DFT results

[hybrid DFT (HSE06)] Sr2PaO4 in Pbam: computed band gap Eg = 1.16 eV
[band alignment in G0W0 (on r2SCAN's bands)] Zn4B6O12Se in I-43m, (110) surface (remark: a learned potential puts a cut that couldn't be used 0.18 J/m² lower): IP (G0W0) = 9.44 eV, depth of the G0W0 quasiparticle conduction band edge below the vacuum level = 2.17 eV
[DFT (r2SCAN)] NaCu4S4 in P-3m1: shear modulus μ = 24 GPa, Young modulus = 63 GPa
[DFT (r2SCAN)] GaSiO3 in P-31m: optical dielectric constant calculated with r2SCAN = 3.29
[DFT (r2SCAN)] Cd2TiO4 in Pbam: volumetric mass density = 6.70 g/cm^3, decomposition energy ΔEd (compound minus competing phases) = 50 meV per atom, E_coh = 4.73 eV per atom
[DFT (PBEsol)] CuPSe(011) slab in Pnma: WF = 5.21 eV
[DFT (PBEsol)] alpha-Ti in P6_3/mmc: volumetric mass density = 4.75 g/cm^3, decomposition energy ΔEd (compound minus competing phases) = 14 meV per atom, N(EF) = 0.95 per eV per atom [experimental value: density = 4.5 g/cm³ (wire)]
[an estimate of Ce³⁺'s light (PBEsol ΔSCF and a learned potential's force constants, scaled to measurement)] BaZrTeO6 in P-31c: estimated photon energy of 5d → 4f emission from trivalent cerium = 3.48 eV
[r2SCAN, averaged at 300 K, over all directions] BaCu2SnS4 in P3_121: average hole effective mass = 1.19 m_0
[DFT (r2SCAN)] SrGe4O9 in P321, interstitial Cu (remark: may include the filling of a band): binding energy Eb of one inserted Cu atom = -3.05 eV
[DFT (r2SCAN)] Ni2PtSi4 in C2/m: mean E_vac for a set of vacancies = 1.50 eV
[DFT (r2SCAN)] Ir4Ge in Cmmm: K0 = 261 GPa